Simulation summary

Pb3CdSnTe5 [R3m, rhombohedral], R3m chemical order, 21% hetero-pairs / r²SCAN / volume 32.9 Å³ per atom
Co4MnVS8 [R3m] / PBEsol+DMFT / largest lasting moment of a d shell in the paramagnet 1.862 μB / largest instantaneous moment of a d shell 2.573 μB
Mn3CuPtNi7 [Pmmm, orthorhombic] / PET-OMat-S (machine-learned potential) / bulk modulus 167 GPa
CrZrTaC3 [Imm2, orthorhombic] / mBEEF / net moment 0.44 μB per atom
Kr [P63/mmc, hexagonal] / HSE06+D3 / calculated smallest direct gap 8.647 eV / energy relative to the fcc structure -0.06 meV/atom [observed: Kr (Fm-3m): band gap 11.59 eV]
C10H4Br4N2 [Cc, monoclinic], 2 GPa / HSE06+D3(BJ) / calculated smallest direct gap 4.152 eV
Sn3STe2 [Cm] / N12 / volume 29.6 Å³ per atom
Au2ScAsSe4 [I-4, tetragonal] / HSE06 / mean electron mass 0.41 electron masses
C4H10N4O2 [P-1, triclinic], 4 GPa / r2SCAN+rVV10 / calculated band gap 5.31 eV
Mg4Co2NiZn [R-3m, rhombohedral] / GGA-PBEsol / bulk modulus 91 GPa
triclinic tetrathiafulvalene (C6H4S4), 0.5 GPa / r2SCAN+D3(BJ) / volume 13.6 Å³ per atom [observed: C6H4S4 (P-1) at ambient pressure: volume 14.46 Å³/atom (100 K, diffraction)]
ZnPd2Ag [Fm-3m] / GGA-PBEsol / energy of formation -0.30 eV per atom
corundum-type V2O3 [R-3c, rhombohedral], -1% (11-20) biaxial strain / r²SCAN / lattice constant a 4.963 Å / lattice constant c 13.90 Å / density 4.976 g/cm³ / mean distance to the nearest neighbour 1.955 Å / shortest distance from V to its first shell of neighbours 1.950 Å / longest distance from V to its first shell of neighbours 2.076 Å [observed: unstrained V2O3 (R-3c): density 4.87 g/cm³ (293 K); unstrained V2O3 (corundum, R-3c): a = 4.949 Å]
hexagonal-diamond Ge [P63/mmc] / HSE12s / calculated band gap 0.46 eV
BaMgAsO4F [C2/c, monoclinic] / r²SCAN / mean electron mass 0.47 electron masses
RhNi7 [Fm-3m, cubic], -2.4% (001) biaxial strain / GGA-PBEsol / density of states within about 0.2 eV of the Fermi level 1.690 states/eV per atom / spin polarisation near the Fermi level -59.47 % / largest spin moment on one atom 0.756 μB / magnetocrystalline anisotropy (positive for an easy axis) -0.017 meV/atom / magnetocrystalline anisotropy per volume (positive for an easy axis) -0.255 MJ/m³ / orbital moment of the most magnetic element 0.044 μB